DFT results

As measured, Ru (P63/mmc) has a volume of 13.57 Å³/atom (diffraction). Within LDA, hcp elemental ruthenium (space group P6_3/mmc) is found to have an atomic volume of 13 Å^3/atom.